{"compound": "ThGeSe", "space_group": "I4/mmm", "system": "neutral Se vacancy, 30-atom cell", "method": "r2SCAN meta-GGA", "average displacement of first-nearest-neighbor atoms away from the defect site [Å]": 0.016, "largest host-atom relaxation distance [Å]": 0.062}
{"compound": "Ir2 Mg1 Si1(110)", "space_group": "Fm3̄m, No. 225", "system": "8.4 Å thick film", "method": "DFT (PBEsol)", "near-Fermi-level density of states (DOS, window half-width ≈ 0.2 eV) [states/eV per atom]": 0.491}
{"compound": "Hf1 O6 Pb1 Sr1 Ti1", "space_group": "I4̄, No. 82", "method": "SCAN", "remark": "doubtful: it includes the strain energy of another functional's geometry", "mixing energy relative to Sr₂HfTiO₆ and Pb₂HfTiO₆ in the I4/m structure [meV atom⁻¹]": -0.910}
{"compound": "3R-GaSe", "system": "2D sheet, 2-layer slab", "method": "r2SCAN+D3(BJ)", "calculated bandgap energy [eV]": 2.05, "experiment": "GaSe (R3m): band gap 3.5 eV (film, doped, 1 layer, 77 K, Scanning tunnelling spectroscopy)"}
{"compound": "La1 Na1 Te2(101̄0)", "space_group": "R3̄m, No. 166", "system": "5.3 Å thick film", "method": "DFT (PBEsol)", "surface energy per unit area [J m-2]": 0.52}
{"compound": "ilmenite CdSnO3", "space_group": "R-3", "system": "neutral O vacancy, 30-atom cell, from the pure elements", "method": "DFT (PBE)", "defect formation enthalpy ΔHf [eV]": 3.32}
{"compound": "eta2-AlCu", "method": "r2SCAN meta-GGA", "E_f [eV per atom]": -0.24, "experiment": "formation enthalpy -39.9 kJ/mol (η2)"}
{"compound": "Al3 Ga1 Sb4(112̄0)", "space_group": "R3m, No. 160", "system": "8.7 Å thick film", "method": "DFT (PBEsol)", "IP [eV]": 4.80}
{"compound": "Nb1 S2 Se2 Ta1", "system": "neutral missing Ta atom in a sheet, 36-atom supercell, elemental reference states", "method": "PET-MAD-S 1.6 (machine-learned potential)", "defect formation enthalpy ΔHf [eV]": 3.57}
{"compound": "Ta4NbC5", "system": "(100) film, about 9 Å thick ({211} on the underlying cubic axes), with Ti for the outermost Ta", "method": "DFT (PBE)", "mean nearest-neighbour (NN) spacing [Å]": 2.102, "thickness d from the bottommost to the topmost atom [Å]": 7.846, "distance from a substituted site to the nearest host atom in the film [Å]": 2.031}
{"compound": "Al1 Bi1 La1 O6 Sc1", "space_group": "R3, No. 146", "method": "DFT (PBE)", "GH [GPa]": 51.92, "Hill-averaged Young's modulus [GPa]": 136.8, "highest Γ-point phonon frequency of the simulation cell [cm⁻¹]": 594.9, "mixing energy relative to La₂BiAlO₆ and Sc₂BiAlO₆ in the R3̄ structure [meV atom⁻¹]": 21.85, "Voigt-Reuss-Hill Poisson ratio ν_VRH": 0.317, "longitudinal wave velocity of the polycrystalline aggregate [km/s]": 5.503}
{"compound": "wurtzite InP", "system": "Ge replacing P, with 25% germanium", "method": "HSE06 hybrid DFT", "calculated ε(lowest unoccupied) − ε(highest occupied) [eV]": 0.000}
{"compound": "Se3 Te1", "space_group": "Im3̄m, No. 229", "method": "r2SCAN meta-GGA", "volume per atom [Å³ per atom]": 24.6}
{"compound": "InAlPAs", "space_group": "R3m", "system": "(11-20) surface, 6.1 Å film", "method": "DFT (PBEsol)", "mean nearest-neighbour (NN) spacing [Å]": 2.433, "distance between the top and bottom atomic planes of the slab [Å]": 4.826, "shortest nearest-neighbor distance [Å]": 2.348}
{"compound": "CuAg2TaSe4", "space_group": "P-42m", "method": "PET-OMat-S (machine-learned potential)", "GH [GPa]": 13.06, "Hill-averaged Young's modulus [GPa]": 33.50, "highest Γ-point phonon frequency of the simulation cell [cm⁻¹]": 250.7}
{"compound": "shandite-type Co₃InSnS₂", "method": "DFT-LDA", "calculated ε(lowest unoccupied) − ε(highest occupied) [eV]": 0.199}
{"compound": "zinc-blende BP", "space_group": "F-43m", "system": "(110) surface, 4.8 Å film", "method": "DFT (PBE)", "WF [eV]": 5.85}
{"compound": "Cd1 Mg1 S1 Te1(112̄0)", "space_group": "P3m1, No. 156", "system": "4.3 Å thick film", "method": "HSE06@PBE", "IP [eV]": 6.64}
{"compound": "In4N3P", "space_group": "P-43m", "system": "neutral P interstitial, 32-atom cell", "method": "DFT (PBEsol)", "remark": "doubtful", "net spin magnetic moment per cell [Bohr magnetons]": 0.180, "largest single-site spin moment (m_max) [Bohr magnetons]": 0.010}
{"compound": "TiMoSi2", "space_group": "Imm2", "system": "(100) surface, 7.7 Å film", "method": "DFT-LDA", "WF [eV]": 4.10}
{"compound": "Au2 Ti1", "system": "film, in (001) orientation,, around 13 Å in thickness", "method": "r2SCAN meta-GGA", "remark": "doubtful", "spin polarization ratio near the Fermi energy [%]": 23.39}
{"compound": "As2 B1 In3 Sb2", "space_group": "Amm2, No. 38", "method": "r2SCAN meta-GGA", "E_f [eV per atom]": 0.03}
{"compound": "Al5 Cu1 Ni1", "space_group": "R3m, No. 160", "system": "neutral missing Al atom (site 3 of 5), supercell of 28 atoms", "method": "r2SCAN+rVV10", "near-Fermi-level density of states (DOS, window half-width ≈ 0.4 eV) [states/eV per atom]": 0.379}
{"compound": "K2Na2H4SeS3", "space_group": "Cm", "method": "mBJ", "mh* (harmonic average over directions) [m0]": 1.520}